Relaxed structures from a DFT study of interstitial W in As2Se3 (P21/c)

They can include metastable forms and reference structures, such as a clean host or a free molecule. Learned potentials proposed many of the starting structures, and made any amorphous part.

A periodic cell (24 As, 36 Se and 1 W atoms, charge +4, net moment 2 μB), relaxed in DD-RSH-CAM:
61
Lattice="0 9.9959 0 0.1042 0 12.0943 12.9675 0 0.0064" pbc="T T T"
As 12.517 6.728 0.125
As 3.77 6.747 0.18
As 8.144 6.836 0.153
Se 4.029 8.937 1.221
Se 8.852 8.868 1.182
Se 0.289 8.771 1.296
Se 2.055 2.021 1.404
Se 6.193 2.039 1.413
Se 10.527 2.005 1.435
Se 11.005 5.981 1.848
Se 6.531 6.115 1.846
Se 2.385 5.775 1.88
As 10.35 8.066 2.855
As 1.801 7.805 3.007
As 4.83 3.036 3.169
As 9.215 3.034 3.166
As 0.22 2.912 3.275
As 6.69 7.973 3.284
Se 12.838 0.736 4.21
Se 4.255 0.934 4.16
Se 8.62 0.981 4.223
Se 8.837 6.992 4.497
Se 0.318 6.923 4.65
Se 11.006 3.701 4.732
Se 4.934 7.122 4.654
Se 1.865 3.747 4.806
Se 6.39 3.838 4.818
As 2.661 1.718 5.788
As 11.368 1.634 5.916
As 7.059 1.826 5.884
As 1.712 8.207 6.2
As 10.26 8.265 6.253
As 6.081 8.406 6.375
Se 2.499 6.182 7.189
Se 10.826 6.16 7.21
Se 6.612 6.291 7.344
Se 4.033 2.987 7.37
Se 12.773 2.882 7.488
Se 8.463 2.988 7.505
Se 0.112 8.973 7.843
Se 4.41 9.182 7.919
Se 8.841 9.078 7.989
As 12.49 6.856 8.82
As 4.03 7.011 8.824
As 2.553 2.092 9.013
As 8.233 6.973 8.995
As 7.108 1.934 9.197
As 11.448 1.859 9.208
Se 6.343 3.984 10.207
Se 2.102 4.138 10.171
Se 11.031 3.931 10.28
Se 2.32 7.776 10.597
Se 11.238 7.908 10.627
Se 4.15 1.165 10.672
Se 6.859 8.035 10.682
Se 8.665 1.211 10.872
Se 0.154 1.147 11.001
As 4.876 3.182 11.928
As 9.328 3.241 11.896
As 0.697 3.286 11.939
W 2.352 9.924 12.047

A periodic cell (24 As, 36 Se and 1 W atoms, charge +2, net moment 2 μB), relaxed in DD-RSH-CAM with forces of up to 0.11 eV/Å left:
61
Lattice="0 9.9959 0 0.1042 0 12.0943 12.9675 0 0.0064" pbc="T T T"
W 2.173 9.983 0
As 12.459 6.735 0.145
As 3.786 6.627 0.156
As 7.997 6.794 0.177
Se 4.335 8.824 0.972
Se 8.663 8.818 1.215
Se 0.276 8.796 1.285
Se 2.105 2.102 1.428
Se 6.222 2.071 1.443
Se 10.574 2.005 1.494
Se 6.308 6.102 1.816
Se 2.36 5.842 1.925
Se 10.965 6.037 1.881
As 10.237 8.104 2.879
As 5.853 8.173 2.913
As 1.806 7.928 2.979
As 0.453 2.894 3.206
As 9.225 3.045 3.218
As 4.884 3.073 3.202
Se 12.92 0.784 4.195
Se 4.299 0.965 4.186
Se 8.61 0.955 4.211
Se 0.342 7.006 4.637
Se 4.584 7.107 4.639
Se 8.882 7.063 4.583
Se 1.992 3.75 4.833
Se 6.459 3.839 4.848
Se 10.859 3.745 4.852
As 2.73 1.732 5.856
As 11.405 1.666 5.878
As 7.092 1.8 5.896
As 1.706 8.244 6.243
As 10.302 8.202 6.211
As 5.99 8.328 6.24
Se 6.562 6.248 7.25
Se 2.427 6.224 7.273
Se 10.935 6.163 7.259
Se 8.507 2.941 7.526
Se 12.815 2.888 7.476
Se 4.09 2.971 7.463
Se 0.137 9.027 7.907
Se 8.792 9.043 7.904
Se 4.47 9.188 7.927
As 12.513 6.926 8.904
As 8.178 6.952 8.896
As 3.97 7.074 8.901
As 2.629 2.038 9.122
As 11.542 1.834 9.205
As 7.149 1.9 9.228
Se 6.413 3.966 10.223
Se 2.092 4.125 10.181
Se 11.079 3.898 10.303
Se 6.812 7.99 10.611
Se 2.338 7.856 10.683
Se 11.177 7.939 10.663
Se 4.158 1.175 10.818
Se 8.721 1.187 10.894
Se 0.102 1.156 11.126
As 9.387 3.21 11.937
As 0.679 3.334 11.958
As 4.925 3.263 11.962

A periodic cell (24 As, 36 Se and 1 W atoms, net moment 2 μB), relaxed in DD-RSH-CAM with forces of up to 0.14 eV/Å left:
61
Lattice="0 9.9959 0 0.1042 0 12.0943 12.9675 0 0.0064" pbc="T T T"
As 3.761 6.778 0.127
As 8.029 6.772 0.143
As 12.307 6.761 0.139
Se 4.33 8.823 1.185
Se 8.671 8.789 1.226
Se 12.96 8.804 1.173
Se 6.275 1.942 1.472
Se 1.899 1.984 1.458
Se 10.613 2.064 1.484
Se 6.393 5.929 1.75
Se 10.819 5.923 1.842
Se 2.211 5.96 1.809
As 5.913 8.014 2.82
As 1.604 8.061 2.788
As 10.151 7.956 2.949
As 4.888 2.943 3.178
As 0.571 3.103 3.153
As 9.264 3.148 3.178
Se 4.284 0.876 4.239
Se 12.828 1.072 4.21
Se 8.812 1.062 4.3
Se 8.584 6.867 4.428
Se 0.232 7.029 4.522
Se 4.527 7.048 4.582
Se 10.862 4.108 4.692
Se 2.173 3.803 4.81
Se 6.42 3.766 4.829
As 2.739 1.762 5.888
As 7.17 1.786 5.927
As 11.381 2.087 5.878
As 1.598 8.171 6.135
As 5.889 8.275 6.163
As 10.884 9.12 6.157
W 9.12 7.365 6.822
Se 6.769 6.178 7.138
Se 2.2 6.163 7.239
Se 10.994 5.87 7.308
Se 4.147 2.926 7.5
Se 12.919 3.013 7.54
Se 8.408 3.108 7.548
Se 12.81 8.943 7.758
Se 9.287 9.599 7.814
Se 4.412 9.012 7.902
As 3.782 6.921 8.892
As 12.419 6.826 8.957
As 8.208 6.527 9.051
As 2.77 1.923 9.223
As 11.443 2.065 9.214
As 7.103 2.002 9.276
Se 2.225 4.011 10.26
Se 6.436 4.037 10.347
Se 10.838 4.123 10.297
Se 6.938 7.985 10.515
Se 2.433 7.928 10.599
Se 11.015 7.902 10.588
Se 4.32 1.09 10.861
Se 8.693 1.214 10.902
Se 12.953 1.186 10.867
As 0.659 3.198 11.933
As 4.935 3.096 11.985
As 9.334 3.245 11.972

A periodic cell (24 As, 36 Se and 1 W atoms, charge +3, net moment 1 μB), relaxed in DD-RSH-CAM:
61
Lattice="0 9.9959 0 0.1042 0 12.0943 12.9675 0 0.0064" pbc="T T T"
As 12.495 6.708 0.119
As 3.783 6.74 0.202
As 8.126 6.831 0.163
Se 4.097 8.93 1.163
Se 8.822 8.868 1.185
Se 0.306 8.766 1.27
Se 10.532 2.012 1.441
Se 2.069 2.069 1.384
Se 6.195 2.094 1.405
Se 10.987 5.99 1.846
Se 2.372 5.796 1.897
Se 6.509 6.103 1.85
As 10.337 8.075 2.849
As 1.81 7.846 2.998
As 0.4 2.84 3.174
As 9.195 3.03 3.178
As 4.848 3.071 3.183
As 6.661 7.973 3.29
Se 12.878 0.731 4.179
Se 4.301 0.953 4.15
Se 8.586 0.954 4.206
Se 8.816 7.003 4.494
Se 0.312 6.922 4.617
Se 4.931 7.118 4.688
Se 1.937 3.709 4.788
Se 10.87 3.715 4.787
Se 6.42 3.842 4.84
As 2.719 1.698 5.805
As 11.377 1.648 5.861
As 7.055 1.808 5.883
As 1.673 8.203 6.184
As 10.281 8.256 6.253
As 6.093 8.386 6.411
Se 10.829 6.147 7.215
Se 2.446 6.193 7.196
Se 6.681 6.272 7.332
Se 4.052 2.984 7.402
Se 12.774 2.876 7.459
Se 8.464 2.957 7.515
Se 13.033 8.978 7.832
Se 8.882 9.068 8.005
Se 4.422 9.162 7.959
As 12.477 6.867 8.832
As 3.959 7.011 8.862
As 2.572 2.068 9.041
As 8.263 6.96 9.006
As 11.473 1.844 9.191
As 7.086 1.929 9.206
Se 2.062 4.137 10.14
Se 6.35 4 10.189
Se 11.025 3.919 10.269
Se 2.312 7.787 10.626
Se 11.222 7.92 10.632
Se 4.131 1.201 10.743
Se 6.854 8.016 10.669
Se 8.639 1.208 10.886
Se 0.117 1.136 11.013
As 9.332 3.235 11.901
As 0.654 3.305 11.9
As 4.883 3.262 11.928
W 2.333 9.923 12.051

A periodic cell (24 As, 36 Se and 1 W atoms, charge +3, net moment 3 μB), relaxed in DD-RSH-CAM:
61
Lattice="0 9.9959 0 0.1042 0 12.0943 12.9675 0 0.0064" pbc="T T T"
As 12.499 6.738 0.144
As 3.813 6.785 0.211
As 8.132 6.826 0.157
Se 4.151 8.92 1.169
Se 8.811 8.866 1.183
Se 0.265 8.775 1.304
Se 10.538 2.018 1.441
Se 2.032 2.09 1.392
Se 6.215 2.071 1.431
Se 6.521 6.082 1.845
Se 2.351 5.813 1.876
Se 10.983 5.978 1.858
As 10.322 8.067 2.85
As 1.827 7.858 2.982
As 0.375 2.879 3.206
As 9.203 3.032 3.179
As 4.853 3.061 3.194
As 6.603 7.979 3.244
Se 12.887 0.751 4.19
Se 4.289 0.942 4.154
Se 8.598 0.958 4.207
Se 8.793 7.02 4.486
Se 0.312 6.933 4.609
Se 4.905 7.105 4.675
Se 1.94 3.724 4.797
Se 10.897 3.721 4.777
Se 6.421 3.836 4.849
As 2.721 1.706 5.812
As 11.386 1.658 5.874
As 7.064 1.8 5.887
As 1.666 8.21 6.175
As 10.273 8.244 6.247
As 6.081 8.378 6.384
Se 10.836 6.141 7.21
Se 2.452 6.197 7.188
Se 6.635 6.272 7.345
Se 4.068 2.98 7.404
Se 12.792 2.88 7.465
Se 8.479 2.962 7.506
Se 0.071 8.976 7.829
Se 4.42 9.172 7.933
Se 8.863 9.058 7.995
As 12.479 6.865 8.83
As 3.97 7.018 8.842
As 8.245 6.956 9.002
As 2.621 2.043 9.06
As 11.473 1.85 9.188
As 7.117 1.92 9.2
Se 11.002 3.935 10.248
Se 6.365 3.978 10.203
Se 2.085 4.103 10.154
Se 2.325 7.783 10.617
Se 11.224 7.92 10.634
Se 4.188 1.158 10.732
Se 6.854 8.017 10.671
Se 8.667 1.2 10.881
Se 13.012 1.147 11.058
As 4.898 3.194 11.935
As 9.334 3.234 11.897
As 0.636 3.317 11.902
W 2.283 9.953 12.024

A periodic cell (24 As, 36 Se and 1 W atoms, charge -3, net moment 3 μB), relaxed in DD-RSH-CAM with forces of up to 0.11 eV/Å left:
61
Lattice="0 9.9959 0 0.1042 0 12.0943 12.9675 0 0.0064" pbc="T T T"
As 4.432 3.28 0.126
As 0.947 3.622 0.077
As 8.05 6.73 0.09
As 12.32 6.722 0.133
Se 4.432 8.662 1.098
Se 8.65 8.802 1.146
Se 12.965 8.771 1.2
Se 6.27 2.02 1.294
Se 10.59 2.138 1.499
Se 2.276 5.759 1.589
Se 2.231 0.935 1.823
Se 6.561 5.858 1.8
Se 10.791 5.927 1.852
W 2.623 3.2 2.064
As 5.942 7.949 2.801
As 10.222 8.048 2.817
As 1.531 8.212 2.933
As 4.864 2.578 3.07
As 9.088 3.019 3.185
As 0.339 3.425 3.328
Se 8.488 0.922 4.182
Se 12.847 1.184 4.226
Se 2.366 3.826 4.524
Se 4.539 6.961 4.517
Se 4.403 0.589 4.556
Se 0.14 7.132 4.596
Se 8.853 7.053 4.559
Se 6.204 3.737 4.706
Se 10.474 3.843 4.953
As 2.841 1.682 5.935
As 7.009 1.794 5.917
As 11.332 1.834 5.978
As 5.929 8.198 6.12
As 1.567 8.273 6.19
As 10.179 8.293 6.206
Se 6.488 6.126 7.166
Se 2.177 6.186 7.185
Se 10.908 6.244 7.232
Se 4.181 3.006 7.448
Se 8.472 3.064 7.367
Se 12.797 3.038 7.536
Se 4.374 9.006 7.805
Se 8.6 9.03 7.82
Se 0.084 9.117 7.925
As 3.821 6.88 8.809
As 8.071 6.755 8.859
As 12.443 7.012 8.91
As 2.774 2.075 9.236
As 7.084 2.384 9.246
As 11.682 2.054 9.487
Se 2.361 4.247 10.18
Se 6.836 4.527 10.162
Se 10.906 4.166 10.314
Se 2.52 7.868 10.586
Se 6.772 7.908 10.564
Se 11.052 7.996 10.632
Se 8.684 1.352 10.791
Se 4.304 1.286 10.858
Se 0.352 1.476 11.133
As 9.305 3.332 11.93
As 3.982 6.597 12.07

A periodic cell (24 As, 36 Se and 1 W atoms, charge -3, net moment 1 μB), relaxed in DD-RSH-CAM:
61
Lattice="0 9.9959 0 0.1042 0 12.0943 12.9675 0 0.0064" pbc="T T T"
As 0.883 3.642 0.11
As 8.071 6.694 0.062
As 12.376 6.668 0.076
As 4.381 3.243 0.198
Se 0.116 8.743 1.043
Se 4.526 8.653 1.064
Se 8.662 8.781 1.092
Se 6.173 1.899 1.373
Se 10.547 2.129 1.54
Se 2.341 5.78 1.65
Se 2.137 0.898 1.735
Se 6.598 5.821 1.783
Se 10.845 5.929 1.814
W 2.521 3.221 2.11
As 10.269 8.066 2.74
As 1.752 8.31 2.737
As 6.014 7.925 2.781
As 4.732 2.502 3.107
As 9.026 2.99 3.227
As 0.29 3.409 3.405
Se 8.466 0.886 4.229
Se 12.809 1.174 4.324
Se 4.581 6.964 4.488
Se 8.93 7.084 4.505
Se 0.29 7.412 4.479
Se 4.299 0.573 4.583
Se 2.338 3.837 4.552
Se 6.115 3.672 4.72
Se 10.392 3.848 4.989
As 6.96 1.762 5.94
As 2.761 1.705 5.983
As 11.29 1.861 6.034
As 5.995 8.181 6.106
As 10.216 8.336 6.179
As 1.703 8.374 6.196
Se 6.545 6.091 7.103
Se 2.214 6.233 7.131
Se 11.008 6.289 7.154
Se 8.391 3.046 7.4
Se 4.139 2.995 7.488
Se 12.742 3.089 7.587
Se 4.486 8.98 7.836
Se 8.622 8.99 7.807
Se 0.154 9.165 7.899
As 8.094 6.687 8.84
As 3.864 6.841 8.785
As 12.516 7.046 8.86
As 2.739 2.085 9.282
As 7.008 2.37 9.291
As 11.623 2.094 9.521
Se 2.327 4.257 10.21
Se 6.781 4.534 10.172
Se 10.809 4.185 10.349
Se 6.797 7.868 10.524
Se 2.575 7.849 10.556
Se 11.111 7.994 10.591
Se 8.613 1.348 10.835
Se 4.258 1.272 10.902
Se 0.286 1.525 11.192
As 9.249 3.317 11.983
As 4.002 6.588 12.082

A periodic cell (24 As and 36 Se atoms), relaxed in DD-RSH-CAM with forces of up to 0.12 eV/Å left:
60
Lattice="0 9.9959 0 0.1042 0 12.0943 12.9675 0 0.0064" pbc="T T T"
As 8.104 6.735 0.184
As 3.775 6.765 0.174
As 12.433 6.787 0.172
Se 0.104 8.831 1.202
Se 4.453 8.799 1.206
Se 8.748 8.783 1.207
Se 1.925 2.047 1.516
Se 6.243 2.02 1.517
Se 10.576 2.023 1.523
Se 6.582 5.922 1.884
Se 2.246 5.969 1.876
Se 10.921 5.957 1.876
As 6.003 8.027 2.876
As 10.317 8.05 2.878
As 1.67 8.069 2.864
As 4.863 3.034 3.232
As 9.183 3.026 3.236
As 0.546 3.052 3.24
Se 4.254 0.948 4.254
Se 8.601 0.933 4.251
Se 12.921 0.959 4.254
Se 4.612 7.039 4.6
Se 8.951 7.033 4.605
Se 0.298 7.066 4.597
Se 2.108 3.829 4.897
Se 6.433 3.797 4.896
Se 10.739 3.818 4.892
As 7.078 1.762 5.944
As 11.397 1.787 5.946
As 2.744 1.798 5.956
As 6.011 8.216 6.215
As 10.321 8.232 6.224
As 1.687 8.257 6.212
Se 2.327 6.217 7.256
Se 6.64 6.171 7.255
Se 11.005 6.199 7.256
Se 4.145 2.987 7.559
Se 8.468 2.952 7.555
Se 12.774 2.985 7.559
Se 8.798 9.017 7.934
Se 0.165 9.075 7.912
Se 4.503 9.052 7.917
As 8.206 6.921 8.918
As 3.895 6.963 8.921
As 12.548 6.98 8.927
As 7.091 1.946 9.283
As 2.767 1.984 9.286
As 11.41 1.972 9.286
Se 6.525 4.041 10.303
Se 2.184 4.074 10.305
Se 10.813 4.062 10.296
Se 2.519 7.973 10.647
Se 11.148 7.966 10.647
Se 6.834 7.915 10.651
Se 4.334 1.204 10.942
Se 8.659 1.179 10.944
Se 12.985 1.208 10.936
As 0.657 3.238 11.991
As 4.987 3.235 11.993
As 9.306 3.212 11.994
